Calculated properties

PBEsol run on pyrite CuS2, uniaxial [111] strain of -1% finished: average volume per atom = 15 Å3/atom [measured: unstrained CuS2 (Pa-3): volume = 16.17 Å³/atom (diffraction)]
r²SCAN+rVV10 run on Ba2CoWO6 in Fm-3m, +1.5% biaxial strain in the (001) plane, other dimensions held finished: spin polarization near the Fermi level = -100 %, largest atomic spin magnetic moment = 2.705 μB [measured: unstrained Ba2CoWO6 (cubic double perovskite, rock-salt ordered, Fm-3m): ordered moment = 2 μB (powder, for Co, 2 K, neutron diffraction)]
r²SCAN+rVV10 run on SnO in Cmc21 (remark: doubtful: it includes the strain energy of another functional's geometry) finished: ΔE_f = -1.3 eV atom⁻¹ [measured: SnO (P4/nmm): formation enthalpy = -1.455 eV/atom (298 K)]
LAK run on Ti8Al4CN3 in P-3m1, -1% equibiaxial strain in (0001) finished: density of states within about 0.4 eV of the Fermi energy = 0.408 states/eV per atom
PBE run on cubic perovskite SrTiO3, with the lattice vectors of CaTiO3 (remark: without LO-TO splitting) finished: ω_max(Γ) = 554 cm⁻¹ [measured: unstrained SrTiO3 (cubic perovskite, Pm-3m): highest zone-centre phonon = 546 cm⁻¹ (earlier experimental reports)]
PBEsol run on rhombohedral FeF3 in R-3c, +2.25% shear strain between [11-20] and [1-100] finished: mean nearest-neighbour (NN) spacing = 1.933 Å, minimum distance from F to its nearest neighbors = 1.928 Å, longest F–X distance (X = first-shell neighbor) = 1.942 Å
GW (G0W0 from PBE) run on PbGePBr in Pmn2_1 finished: calculated bandgap energy = 0.6 eV
PBEsol run on SnFeH2 in Cmmm finished: average volume per atom = 10 Å3/atom
AM05 run on Sr2InPO6 in P4/mmm finished: CBM effective mass = 0.26 m_e
B3LYP run on ordered ZnS0.25Se0.25Te0.5 in P3m1 finished: calculated bandgap energy = 1.6 eV
EAM (force field) run on Cu in Fm-3m finished: longitudinal sound velocity v_l (polycrystalline) = 4.753 km/s, polycrystalline transverse sound velocity = 2.317 km/s, elastic Debye temperature θ_D = 340.3 K [measured: longitudinal speed of sound = 5.01 km/s (298 K), transverse speed of sound = 2.3 km/s (rolled), Debye temperature = 320 K (fcc, 298 K, calorimetric)]
PET-MAD-S 1.6 (machine-learned potential) run on 3C-SiC in F-43m, +0.5% biaxial strain in the (001) plane finished: average volume per atom = 10 Å3/atom [measured: unstrained SiC (F-43m): volume = 10.35 Å³/atom (diffraction)]